Mg2CaSb2 (P-3m1, #164), -1.5% isotropic strain within the (0001) plane
functional: GW (G₀W₀@PBEsol)
computed band gap: 1.62 eV

calcite-type cadmium carbonate, pressure: 3 GPa
functional: PBE0@PBE
computed band gap: 5.63 eV

GaIn2N3 (P-3m1, #164)
functional: HSE
computed band gap: 1.52 eV

potassium lutetium sulfide (R-3m, #166)
functional: HSE06@PBE
computed band gap: 3.32 eV
experimental value: optical gap 4.03 eV (at room temperature, by photoluminescence excitation, on Eu-doped single-crystalline platelets)

rutile ZnF2 (P42/mnm), at 6 GPa
functional: AM05
computed band gap: 3.65 eV
experimental value: ZnF2 (P42/mnm) at ambient pressure: band gap 7.0 eV

B2NP (P-4m2)
functional: GFN1-xTB (tight binding)
computed band gap: 2.51 eV

IrNb3 (Pm-3n, #223)
functional: SCAN
computed band gap: 0.00 eV
experimental value: band gap 0 eV (a metal, no gap)

BiLiMg (F-43m, #216)
functional: GGA-PBEsol
computed band gap: 0.00 eV
experimental value: band gap 0.4 eV (antifluorite type)

AlBN2 (P-4m2, #115), +1% isotropic strain within the (110) plane
functional: GGA-PBE
computed band gap: 3.06 eV

Al3ScN4 (P3m1, #156), in the GaAl3N4 lattice
functional: r²SCAN
computed band gap: 3.36 eV

α-boron (R-3m, #166), -3% isotropic strain within the (0001) plane
functional: vdW-DF2
computed band gap: 1.16 eV
experimental value: unstrained B (β-rhombohedral, R-3m): band gap 1.5 eV (approximate)

lithium zinc thiophosphate (I-4, #82), pressure: 4.5 GPa
functional: mBJ
computed band gap: 3.38 eV
experimental value: LiZnPS4 (I-4) at ambient pressure: optical gap 3.38 eV (at an unstated temperature)

rocksalt lead telluride
functional: GGA-PBEsol
computed band gap: 0.65 eV
experimental value: band gap 0.31 eV (rock salt, 300 K)

InCuPt2 (P4/mmm, #123)
functional: r²SCAN
computed band gap: 0.00 eV

calcium disilicide (I4/mmm, #139)
functional: GGA-PBE
computed band gap: 0.00 eV
experimental value: CaSi2 (Cc type, tetragonal): band gap 0 eV (a metal, no gap)

wurtzite cadmium sulfide (P6_3mc, #186), pressure: 4 GPa
functional: GGA-PBEsol
computed band gap: 1.17 eV
experimental value: CdS (P63mc) at ambient pressure: band gap 2.5 eV

GeSiC2 (P-6m2, #187), -3% [1-100] uniaxial strain, lateral dimensions fixed
functional: PBE+D3(BJ)
computed band gap: 1.47 eV

CuInTe2 (I-42d), at 6 GPa
functional: PBEsol0
computed band gap: 1.50 eV
experimental value: CuInTe2 (chalcopyrite, I-42d) at ambient pressure: band gap 0.95 eV (298 K)

InScY2N4 (P4mm, #99)
functional: HSEsol
computed band gap: 1.39 eV

SnPt2Hf (Fm-3m, #225), in the HfNi2Sn lattice
functional: PBEsol+SOC
computed band gap: 0.00 eV

zincblende gallium arsenide, -2.4% uniaxial deformation along [110]
functional: HSE06@PBE
computed band gap: 1.06 eV
experimental value: unstrained GaAs (F-43m): band gap 1.42 eV (300 K)

antifluorite potassium sulfide, pressure: 2 GPa
functional: HSE06@PBE
computed band gap: 3.62 eV

platinum (Fm-3m, #225), pressure: 3 GPa
functional: GGA-PBE
computed band gap: 0.00 eV
experimental value: Pt (Fm-3m) at ambient pressure: band gap 0 eV (a metal, no gap)

half-Heusler LiZnAs (F-43m)
functional: HSE06@PBE
computed band gap: 1.55 eV
experimental value: band gap 1.5 eV (direct)

Al2AsSb (P-4m2, #115), +1% isotropic strain within the (001) plane
functional: GW (G₀W₀@PBE)
computed band gap: 1.37 eV

AlRuTa2 (I4/mmm, #139), in the Ta2RuCu lattice
functional: GGA-PBE
computed band gap: 0.00 eV

rocksalt calcium sulfide (Fm-3m, #225)
functional: HSE06+D3(BJ)
computed band gap: 3.34 eV
experimental value: band gap 4.4 eV

lithium cyanamide (I4/mmm, #139), +3% (001) biaxial strain, out-of-plane dimension fixed
functional: HSE
computed band gap: 4.84 eV

Al2InNAs2 (I-4m2, #119), +2% isotropic strain within the (001) plane
functional: HSE
computed band gap: 0.61 eV

niccolite (nickel arsenide), +2% (11-20) biaxial strain, out-of-plane dimension fixed
functional: LDA
computed band gap: 0.00 eV
experimental value: unstrained NiAs (niccolite, P63/mmc): band gap 0 eV (metallic, no gap)

cuprite cuprous oxide, -1% isotropic strain within the (001) plane
functional: PBE0
computed band gap: 2.70 eV
experimental value: unstrained Cu2O (cubic cuprite, Pn-3m): band gap 2.17 eV (4 K, optical spectroscopy)

alpha-cesium chloride
functional: PBE0@PBE
computed band gap: 7.43 eV
experimental value: band gap 8.1 eV